O_N (site 2 of 3) in B4N3P (space group Cm, #8) (site fraction 1/15) was studied in DFT-PBEsol, where its electronic DOS in a window of about ±0.4 eV centered on the Fermi energy equals 0.177 states/eV per atom.
the (11-20) ferroelectric NbLiO3 surface (space group R3c, #161) (thickness t = 7.7 Å) was studied in DFT-PBEsol, where its EA equals 4.33 eV. As measured, NbLiO3 (R3c) has an electron affinity of 1.5 eV.
Neutral v_Al (site 1 of 3) in ordered Ga0.625Al0.375Se0.75S0.25 (space group P3m1, #156) (supercell size: 48 atoms) was studied in PBE+D3(BJ) (remark: doubtful: the moment doesn't fit the electron count, so bands are partly filled on this k-mesh), where its calculated widest DOS gap near the Fermi level EF equals 0.825 eV and its calculated HOMO-LUMO gap equals 0.000 eV.
ordered Zn0.5Cd0.5In2O4 (space group F-43m, #216) was studied in DFT-r2SCAN (remark: doubtful: it includes the strain energy of another functional's geometry), where its mixing enthalpy with respect to Fd-3m ZnIn2O4 and Fd-3m CdIn2O4 equals 11.59 meV per atom.
Within PET-OMat-S (machine-learned potential), a neutral Cu vacancy in Cu2FeGeS4 (space group I-42m) (32-atom cell, from the pure elements) (remark: not the ground state) is found to have an energy of formation of 0.39 eV.
Neutral Ge_S in a sheet of GeS2 (36-atom simulation cell, S-rich chemical potentials) was studied in PBE+D3(BJ) (remark: doubtful: it includes the strain energy of another functional's geometry), where its energy of formation equals 1.75 eV.
Within MACE-MPA-0 (machine-learned potential), Cd4Te3Se (space group P-43m) is found to have a ΘD (elastic) of 151.5 K.
the (10-10) wurtzite AlP surface (space group P6_3mc, #186) (thickness t = 13.4 Å) was studied in DFT (LDA), where its IP equals 5.82 eV.
Within DFT-r2SCAN, a slab model of the (100) surface of ordered NiGe0.5Si0.5 (t ≈ 9 Å, outermost Ge atoms replaced with Ti) is found to have a calculated bandgap of 0.00 eV.
Within DFT-PBE, the (11-20) surface of Ga3SbAs2 (space group P3m1) (6.3 Å film) is found to have an average nearest-neighbor distance of 2.522 Å, a distance between the top and bottom atomic planes of the slab of 4.978 Å and a smallest interatomic separation of 2.471 Å.
Within DFT-PBE, the (10-10) surface of GaSe (space group P63/mmc) (13.0 Å film) is found to have a work function Φ of 4.82 eV. When GaSe (P-6m2) is measured, the work function is 5.2 eV (ultraviolet photoemission in ultrahigh vacuum).
CoSc3C4 (space group Immm, #71) was studied in DFT (LDA), where its electronic DOS in a window of about ±0.2 eV centered on the Fermi energy equals 0.388 states/eV per atom.